First-principles data

Q: What does DFT (r2SCAN) give for In$_{3}$Sc$_{4}$CaBa$_{2}$O$_{2}$ [I4/mmm, #139]?
A: The shear modulus is 27 GPa and the Young's modulus is 66 GPa.

Task: estimate the DFT (r2SCAN) result for GaSc$_{3}$O$_{6}$ [R$\bar{3}$, #148].
Answer: shear modulus 85.7 GPa and Young's modulus 223 GPa

Task: estimate the DFT (r2SCAN) result for Ga$_{2}$MgSiN$_{4}$ [I$\bar{4}$2m, #121].
Answer: shear modulus 111 GPa and Young's modulus 280 GPa

Q: What does DFT (r2SCAN) give for Hf$_{4}$BaN$_{6}$ [Cmmm, #65]?
A: The shear modulus is 60 GPa and the Young's modulus is 160 GPa.

Task: estimate the r2SCAN+rVV10 result for AlN.
Answer: shear modulus 132 GPa and Young's modulus 328 GPa
In experiments on it, the shear modulus is 130 GPa (polycrystal, ultrasonic) and the Young's modulus is 340 GPa (98% AlN ceramic).

Task: estimate the DFT (r2SCAN) result for LaSiO$_{3}$F [P$\bar{6}$2c, #190].
Answer: shear modulus 46 GPa and Young's modulus 122 GPa

Task: estimate the DFT (r2SCAN) result for Hf$_{5}$Ca$_{12}$GeO$_{24}$ [P2/m, #10].
Answer: shear modulus 76 GPa and Young's modulus 192 GPa

Task: estimate the DFT (r2SCAN) result for AlGaZnNi$_{3}$ [Amm2, #38].
Answer: shear modulus 53 GPa and Young's modulus 144 GPa

Q: What does r2SCAN+rVV10 give for Zn$_{3}$CdO$_{4}$ [Pmn2$_{1}$, #31]?
A: The shear modulus is 31 GPa and the Young's modulus is 87 GPa.

Task: estimate the DFT (r2SCAN) result for Bi$_{2}$O$_{3}$ [P$\bar{4}$2$_{1}$c, #114].
Answer: shear modulus 30 GPa and Young's modulus 71 GPa
Experiment gives Bi2O3 (β (tetragonal)) a Young's modulus of 90 GPa (490 nm film on fused quartz, (021) oriented, nanoindentation).

Task: estimate the DFT (r2SCAN) result for Cu$_{3}$K$_{2}$Si$_{4}$O$_{8}$Te$_{2}$ [P$\bar{3}$m1, #164].
Answer: shear modulus 15 GPa and Young's modulus 39 GPa

Task: estimate the DFT (r2SCAN) result for Fe$_{2}$LaP$_{2}$ [I4/mmm, #139].
Answer: shear modulus 56 GPa and Young's modulus 140 GPa